Volume, by material and method

Ba2ZnWO6 (Fm-3m). Calculations give 13.21 Å³/atom with r2SCAN0, 13.39 Å³/atom with hybrid DFT (HSE06), 12.81 Å³/atom with DFT (LDA), 13.26 Å³/atom with PBEsol+U, 13.39 Å³/atom with PBE0, 13.43 Å³/atom with DFT (r2SCAN), 13.77 Å³/atom with DFT (PBE) and 13.79 Å³/atom with LAK. Measurements give 13.37 Å³/atom (diffraction).

Li3SrMnN3 (R-3). Calculations give 11.61 Å³/atom with DFT (r2SCAN) and 11.74 Å³/atom with DFT (PBE). Experiment gives 11.82 Å³/atom (diffraction).

K5In3F14 (P4/mnc). Calculations give 16.85 Å³/atom with DFT (r2SCAN). Measurements give 16.90 Å³/atom (113 K, diffraction).

colusite Cu13CrGe3S16. Calculations give 17.56 Å³/atom with DFT (r2SCAN). Measurements give 17.80 Å³/atom (293 K, diffraction).

C6H14ClNO6 (P21). Calculations give 8.67 Å³/atom with r2SCAN+rVV10. Experiment gives 9.44 Å³/atom (295 K, diffraction).

Nb2O2(SO4)3 (Pna21). Calculations give 13.15 Å³/atom with r2SCAN+rVV10 and 13.54 Å³/atom with DFT (r2SCAN). Measurements give 13.31 Å³/atom (153 K, diffraction).

L21 Cu2MnAl. Calculations give 11.96 Å³/atom with DFT (LDA), 12.81 Å³/atom with HSE06+D3, 13.04 Å³/atom with DFT (PBE), 12.88 Å³/atom with DFT (r2SCAN), 13.6 Å³/atom with hybrid DFT (HSE06), 12.47 Å³/atom with DFT (PBEsol), 12.63 Å³/atom with SCAN and 13.58 Å³/atom with PBE0. Measurements give 13.17 Å³/atom (diffraction).

Tb3InN (Pm-3m). Calculations give 22.79 Å³/atom with DFT (PBE) and 22.45 Å³/atom with DFT (r2SCAN). Experiment gives 22.29 Å³/atom (diffraction).

Na2CuP4O12 (C2/c). Calculations give 12.78 Å³/atom with DFT (r2SCAN) and 12.79 Å³/atom with r2SCAN+U. Measurements give 12.63 Å³/atom (diffraction).

TlBiP2S7 (P21/c). Calculations give 25.09 Å³/atom with DFT (r2SCAN). In the lab it is 24.09 Å³/atom (273 K, diffraction).

Tl2AgTaS4 (P21/c). Calculations give 25.93 Å³/atom with r2SCAN+rVV10. Experiment gives 25.83 Å³/atom (diffraction).

ZnC6H2O4N2·2H2O (P-1). Calculations give 9.12 Å³/atom with r2SCAN+rVV10. Experiment gives 9.71 Å³/atom (293 K, diffraction).

tetragonal WB. Calculations give 10.48 Å³/atom with DFT (PBE), 10.57 Å³/atom with CHGNet 0.3.0 (machine-learned potential), 10.28 Å³/atom with DFT (PBEsol), 10.08 Å³/atom with DFT (LDA), 10.38 Å³/atom with vdW-DF3-opt2, 10.27 Å³/atom with r2SCAN+D4, 10.34 Å³/atom with DFT (r2SCAN) and 10.49 Å³/atom with BEEF-vdW. Measurements give 10.27 Å³/atom (diffraction).

cubic SnP2O7 (Pa-3). Calculations give 14.16 Å³/atom with DFT (r2SCAN). In the lab it is 14.04 Å³/atom (diffraction).

Ge (P43212). Calculations give 20.76 Å³/atom with hybrid DFT (HSE06), 22.04 Å³/atom with optB88-vdW, 20.67 Å³/atom with vdW-DF3-opt1, 21.67 Å³/atom with PET-OMat-S (machine-learned potential), 23.13 Å³/atom with GAM, 19.98 Å³/atom with DFT (LDA), 20.51 Å³/atom with DFT (PBEsol) and 20.91 Å³/atom with DFT (r2SCAN). In the lab it is 20.45 Å³/atom (diffraction).

C7H7NO2S4 (P21/c). Calculations give 12.19 Å³/atom with HSE06+D3, 11.98 Å³/atom with rVV10, 11.86 Å³/atom with CHGNet 0.3.0+D3(BJ) (machine-learned potential), 12.01 Å³/atom with r2SCAN+D4 and 11.81 Å³/atom with r2SCAN+D3(BJ). In the lab it is 11.97 Å³/atom (100 K, diffraction).